* chromium rhenium oxide CrRe2O8 (space group No. 12): r2SCAN+U+rVV10 shifted to the HSE06 gap static refractive index n(0) 2.73, high-frequency dielectric constant 7.44, Δn(λ → ∞) 1.192, birefringence at a wavelength of 589 nm 1.828, threshold energy for direct absorption of 1 per micrometer 1.18 eV, calculated energy difference ΔE (absorption onset minus band gap) 0.11 eV
* Li2RaMgP2O8 (space group No. 147): HSE06 calculated bandgap 7.15 eV
* Ni-Cu-Sn compound Ni2CuSn (space group No. 59): r2SCAN partial DOS of Ni 3d states at EF per eV and Ni atom 0.63, partial DOS of Cu 3d states at EF per eV and Cu atom 0.12, partial DOS of Sn 5s states at EF per eV and Sn atom 0.053, partial DOS of Sn 5p states at EF per eV and Sn atom 0.38
* Fe-Rh-Ir compound FeRh2Ir (space group No. 139): r2SCAN ρλ product along the least favorable axis 20.3 ×10⁻¹⁶ Ω m²
* Mn3Pt12Zn (space group P4/mmm): r2SCAN atomic volume 14.9 Å3/atom
* thallium mercury indium chloride TlHgInCl4 (space group No. 12): r2SCAN+rVV10 average volume of thallium atoms by Bader partitioning 31.6 Å^3, average volume of mercury atoms by Bader partitioning 41.2 Å^3, average volume of indium atoms by Bader partitioning 17.5 Å^3, average volume of chlorine atoms by Bader partitioning 34.8 Å^3
* AgTlB2Br8 (space group No. 148): r2SCAN+rVV10 minimum B–Br interatomic distance 2.01 angstrom, minimum Ag–Br interatomic distance 2.87 angstrom, minimum Tl–Br interatomic distance 3.56 angstrom
* La2O4 (space group No. 71): r2SCAN formation energy relative to the convex hull 78 meV atom⁻¹, energy of cohesion 6.27 eV/atom, calculated density 5.73 g/cc
* ordered Ta1.5Nb0.5Os (space group No. 65): r2SCAN average Bader charge of Ta 1.00 e, average Bader charge of Nb 0.23 e, average Bader charge of Os -1.61 e
* radium manganese iodide RaMnI4 (space group No. 141): r2SCAN+U+rVV10 formation energy relative to the convex hull 89 meV atom⁻¹, calculated density 4.41 g/cc, formation energy with SOC -1.349 eV/atom
* Rb2Zn2AsP (space group P-6m2): HSE06 calculated bandgap 1.18 eV
* La-Pd-Bi compound LaPdBi (space group No. 186): r2SCAN+rVV10 Vzz at the La nucleus 2.18 ×10²¹ V/m², EFG asymmetry (La) 0.00, unsigned quadrupole coupling constant (QCC) of La 10.8 MHz, highest pure quadrupole resonance frequency of lanthanum 2.32 MHz, Vzz at the Pd nucleus 3.87 ×10²¹ V/m², EFG asymmetry (Pd) 0.00
* platinum gallium germanide Pt3Ga5Ge (space group No. 15): r2SCAN minimum Pt–Ge interatomic distance 2.55 angstrom, minimum Pt–Ga interatomic distance 2.57 angstrom
* AgZrSi2O7 (space group C2): r2SCAN conduction-band effective mass 7.80 m_e
* Ag6ReF12 (space group R-3): r2SCAN plasma frequency 0.57 eV, √⟨v_F²⟩ 0.72 ×10⁵ m/s, product of resistivity and mean free path 113 ×10⁻¹⁶ Ω m², plasma frequency along the direction where it is lowest 0.55 eV, largest principal plasma frequency 0.61 eV, ρλ along the most favorable axis 92.9 ×10⁻¹⁶ Ω m²
* Rb2O2 (rubidium peroxide) (space group No. 71): r2SCAN minimum O–O interatomic distance 1.51 angstrom, minimum Rb–O interatomic distance 2.81 angstrom
* ZrGeTeSe3 (space group Cmc21): r2SCAN+rVV10 number of electrons in occupied 4d states per Zr atom 2.9, occupied Zr 4d band centre relative to the VBM -2.93 eV, number of electrons in occupied 4s states per Ge atom 1.6, occupied Ge 4s band centre relative to the VBM -8.16 eV, number of electrons in occupied 4p states per Ge atom 2.3, number of electrons in occupied 5s states per Te atom 1.8
* yttrium cobalt aluminum germanide Y2Co3AlGe4 (space group No. 115): r2SCAN plasma frequency 3.93 eV, √⟨v_F²⟩ 4.56 ×10⁵ m/s, product of resistivity and mean free path 15.4 ×10⁻¹⁶ Ω m², plasma frequency along the direction where it is lowest 1.82 eV, largest principal plasma frequency 4.64 eV, ρλ along the most favorable axis 11.1 ×10⁻¹⁶ Ω m²
* C22H26O6S (space group No. 38): r2SCAN+rVV10 rate of change of the band gap with pressure -115 meV/GPa, calculated band-gap deformation potential dE_g/d ln V 1.26 eV, calculated dE_g^dir/d ln V 1.03 eV, bulk modulus B 11.0 GPa
* Pt6LaGe3Si (space group No. 187): r2SCAN average volume of lanthanum atoms by Bader partitioning 19.6 Å^3, average volume of platinum atoms by Bader partitioning 19.0 Å^3, average volume of germanium atoms by Bader partitioning 13.5 Å^3, average volume of silicon atoms by Bader partitioning 9.3 Å^3
* NaIrS2O8 (space group No. 12): r2SCAN minimum S–O interatomic distance 1.44 angstrom, minimum Ir–O interatomic distance 2.04 angstrom, minimum Na–O interatomic distance 2.36 angstrom
* SrO2 (strontium peroxide) (space group No. 62): r2SCAN atomic volume 15.2 Å3/atom; vs expt.: SrO2 (I4/mmm): volume = 13.76 Å³/atom (diffraction)
* Cr3MnRh4 (space group I4/mmm): r2SCAN plasma frequency 4.89 eV, √⟨v_F²⟩ 3.51 ×10⁵ m/s, product of resistivity and mean free path 8.06 ×10⁻¹⁶ Ω m², plasma frequency along the direction where it is lowest 4.25 eV, largest principal plasma frequency 5.17 eV, ρλ along the most favorable axis 7.25 ×10⁻¹⁶ Ω m²
* Ce5Ge3C (space group No. 6): r2SCAN volume magnetization μ0M 0.22 T, spin polarization at the Fermi level 91 %